Simulation summary

With SevenNet-l3i5 (machine-learned potential), we obtain for tin zirconium germanide (Sn<sub>4</sub>ZrGe<sub>3</sub>) (P3m1) (remark: without LO-TO splitting) a top optical phonon of 239 cm-1.
Calculations on Bi<sub>2</sub>SbS<sub>3</sub> (P-3m1) (pressure: 2 GPa) with LDA yield a lattice constant a of 4.372 Å, a lattice constant c of 8.097 Å, a density of 7.879 g/cm³, a mean distance to the nearest neighbour of 2.853 Å, a shortest distance from Sb to its first shell of neighbours of 2.836 Å and a longest distance from Sb to its first shell of neighbours of 2.836 Å.
Calculations on lead zinc selenide (PbZnSe<sub>2</sub>) (P3m1) with rVV10 yield an energy of formation of -0.46 eV/atom.
With GFN1-xTB (tight binding), we obtain for SnSi<sub>2</sub>Ge<sub>3</sub> (P3m1) ([0001] axis strained uniaxially by -0.5%) a volume of 24.5 Å³/atom.
Calculations on Ta<sub>2</sub>Mo<sub>2</sub>S<sub>5</sub>Se<sub>3</sub> (Pm) (+1% (001) biaxial strain) with PBE+D3(BJ) (remark: doubtful) yield a density of states within about 0.4 eV of the Fermi level of 0.452 states/eV per atom.
With GW (G0W0 from PBE), we obtain for tetragonal zirconia (+2.4% strain along [001], no Poisson relaxation) a computed band gap of 5.59 eV. As measured, unstrained ZrO2 (tetragonal, P42/nmc) has a band gap of 5.8 eV.
Calculations on Sb<sub>2</sub>STe<sub>2</sub> (R3m) (pressure: 6 GPa) with PBE+D3 yield a lowest optical phonon at the zone centre (negative if imaginary) of 64.51 cm⁻¹.
Calculations on scandium oxide (R3m) (pressure: 4 GPa) with r²SCAN yield a density of 3.792 g/cm³, a mean distance to the nearest neighbour of 2.043 Å and a shortest distance from Sc to another atom of 1.967 Å. As measured, Sc2O3 (cubic, Ia-3) at ambient pressure has a density of 3.85 g/cm³.
With MACE-MPA-0 (machine-learned potential), we obtain for AgCaLaTeO<sub>6</sub> (F-43m) a volume of 14.4 Å³/atom.
With MACE-MPA-0 (machine-learned potential), we obtain for lithium thioindate (P3m1) a volume of 23.7 Å³/atom. Experiment gives LiInS2 (Pna21) a volume of 22.43 Å³/atom (diffraction).
Calculations on strontium ruthenium lead oxide (Sr<sub>2</sub>RuPbO<sub>6</sub>) (I4/m) with GGA-PBE yield a net moment of 0.23 μB/atom.
Calculations on barium calcium zirconium oxide (BaCaZr<sub>2</sub>O<sub>6</sub>) (Amm2) with SevenNet-l3i5 (machine-learned potential) yield an energy of formation of -3.17 eV/atom.
Calculations on yttrium scandium aluminum nitride (YSc<sub>3</sub>Al<sub>2</sub>N<sub>6</sub>) (C2) (+2% biaxial strain in (001), no Poisson relaxation) with r²SCAN yield a mean electron mass of 0.36 m_e.
Calculations on barium ruthenium arsenide (BaRu<sub>2</sub>As<sub>2</sub>) (I4/mmm) (pressure: 20 GPa) with GGA-PBEsol yield a lattice constant a of 4.075 Å, a lattice constant c of 10.41 Å, a density of 9.400 g/cm³ and a mean distance to the nearest neighbour of 2.534 Å.
Calculations on Pb<sub>2</sub>SbVO<sub>6</sub> (Pmm2) with GGA-PBE yield a density of states within about 0.2 eV of the Fermi level of 0.290 states/eV per atom, a spin polarisation near the Fermi level of 70.24 % and a largest spin moment on one atom of 0.492 μB.
With GGA-PBEsol, we obtain for delafossite silver indium oxide (R-3m) (-3.6% biaxial strain in (10-10), no Poisson relaxation) (remark: without LO-TO splitting) a top optical phonon of 687 cm-1. Measurements on unstrained AgInO2 (3-layer polytype, R-3m) find a highest zone-centre phonon of 614 cm⁻¹ (powder, Raman).